Calculated properties

r2SCAN gives LiCr3Ag4O8 (space group R-3m) a largest local magnetic moment (spin contribution) of 2.870 μB. HSE06 gives BaMnAsCl (space group Cm) (+3.6% biaxial strain in the (001) plane, other dimensions held) a largest local magnetic moment (spin contribution) of 4.468 μB. optB86b-vdW gives BaBiFeO<sub>6</sub>Sr (space group F-43m, cubic) (at 2 GPa) (remark: not the ground state) a largest local magnetic moment (spin contribution) of 2.432 μB. WC gives Mn<sub>2</sub>S<sub>4</sub>Sn (space group Cmmm, orthorhombic) (-1.2% biaxial strain in the (001) plane) a largest local magnetic moment (spin contribution) of 4.215 μB. PBE+U gives CsCuF<sub>6</sub>V (space group C2/c, monoclinic) a largest local magnetic moment (spin contribution) of 1.840 μB. PBE+U predicts that O<sub>19</sub>P<sub>5</sub>RbV<sub>3</sub> (space group P1, triclinic) has a largest local magnetic moment (spin contribution) of 1.030 μB. PBEsol gives Eu2SnTiO6 (space group P4/mmm) a largest local magnetic moment (spin contribution) of 6.562 μB. Measurements on BrCrS (orthorhombic FeOCl-type, Pmmn) find an ordered moment of 3.09 μB (for Cr, 1.8 K, neutron powder diffraction). PBEsol gives BrCrS (space group Pmmn, orthorhombic) (spins alternating (010) planes) a largest local magnetic moment (spin contribution) of 2.646 μB. PBE+U predicts that Fe<sub>2</sub>GeNi<sub>3</sub>O<sub>8</sub> (space group P6<sub>3</sub>mc, hexagonal) has a largest local magnetic moment (spin contribution) of 4.200 μB. In experiments on unstrained MnO3Sr (4-layer polytype, C2221), the ordered moment is 2.27 μB (for Mn, neutron powder diffraction). PBEsol predicts that MnO<sub>3</sub>Sr (space group C222<sub>1</sub>, orthorhombic) (+3% biaxial strain in the (001) plane) (remark: not the ground state) has a largest local magnetic moment (spin contribution) of 2.673 μB, a ΔE vs. the undeformed cell of 15.72 meV/atom and an average of the two in-plane principal stresses (tension taken as positive) of 7.153 GPa. LDA predicts that CdMnTe<sub>2</sub> (space group Cm, monoclinic) (+3.6% uniaxial strain along [010]) has a largest local magnetic moment (spin contribution) of 4.035 μB. revPBE predicts that MnAs2O6 (space group P-31m) has a largest local magnetic moment (spin contribution) of 4.633 μB. HSE06 gives O<sub>7</sub>Os<sub>2</sub>Sc<sub>2</sub> (space group Fd-3m, cubic) a largest local magnetic moment (spin contribution) of 1.710 μB. Measurements on F4K2Mn (I4/mmm) find an ordered moment of 4.5 μB (tetragonal, for Mn, neutron diffraction). AM05 gives K2NiF4-type F<sub>4</sub>K<sub>2</sub>Mn a largest local magnetic moment (spin contribution) of 4.548 μB. PBE+U gives CdCo<sub>4</sub>Mn<sub>3</sub>O<sub>12</sub> (space group Im-3, cubic) a largest local magnetic moment (spin contribution) of 3.940 μB. When NiO (R-3m) is measured, the ordered moment is 1.8 μB (NaCl type, rhombohedrally distorted, for Ni). PBEsol gives NiO (space group R-3m) a largest local magnetic moment (spin contribution) of 1.266 μB. PBE gives Cr<sub>2</sub>Sn<sub>3</sub>Sr (space group P2<sub>1</sub>2<sub>1</sub>2, orthorhombic) a largest local magnetic moment (spin contribution) of 2.880 μB. Experiment gives Cu2MnSnS4 (I-42m) an ordered moment of 4.28 μB (for Mn, at 2 K, by neutron diffraction, on a single crystal). PBEsol gives Cu2MnSnS4 (space group I-42m) (on the lattice of Cu2MnSnSe4) a largest local magnetic moment (spin contribution) of 4.122 μB. AM05+U gives spinel In<sub>2</sub>MnO<sub>4</sub> (-0.75% biaxial strain in the (001) plane) a largest local magnetic moment (spin contribution) of 4.587 μB. PBE predicts that MnO<sub>6</sub>Ti<sub>2</sub>Zn (space group R3, rhombohedral) has a largest local magnetic moment (spin contribution) of 4.230 μB. PBE+U predicts that CoK<sub>6</sub>O<sub>4</sub> (space group P6<sub>3</sub>mc, hexagonal) has a largest local magnetic moment (spin contribution) of 2.620 μB. PBE+U predicts that O<sub>4</sub>TaV (space group Cmmm, orthorhombic) has a largest local magnetic moment (spin contribution) of 1.877 μB. HSE03 predicts that VSi3C4 (space group P3m1) has a largest local magnetic moment (spin contribution) of 0.809 μB. PBEsol gives HfO<sub>6</sub>RuSr<sub>2</sub> (space group I4/m, tetragonal) (remark: doubtful) a largest local magnetic moment (spin contribution) of 1.053 μB.